## (110)-oriented HfO₅Sc₂ surface (space group Cmcm), against: GaAs
band alignment (HSE06, as a correction to r2SCAN) results
HSE06 conduction band offset relative to GaAs: 3.21 eV
hole barrier height Φh from GaAs (HSE06): 2.02 eV
minimum carrier injection barrier from GaAs at the lowest-energy surface in HSE06: 2.02 eV

## Ga₂La (space group P6/mmm)
r2SCAN results
B0: 73 GPa

## As₃Lu₇Se₆ (space group P3̄1m)
r2SCAN results
volume per atom: 25.5 Å^3/atom

## GaNaO₆Si₂ (space group Pbca)
r2SCAN results
B0: 135 GPa
experiment: GaNaO6Si2 (clinopyroxene, C2/c): bulk modulus = 122 GPa (300 K)

## O₁₂Sc₅Tl₃ (space group R3̄)
r2SCAN results
theoretical smallest valence-to-conduction band separation at the same k-point: 2.04 eV

## In₅Nb₂ (space group P4/mbm)
r2SCAN results
net magnetization: 0.00 μB/atom

## FeNi₂O₄ (space group Fd3̄m)
r2SCAN results
volume per atom: 9.8 Å^3/atom

## AsCaO₂₀Si₃Y₇ (space group P1)
r2SCAN results
enthalpy of formation: -3.43 eV/atom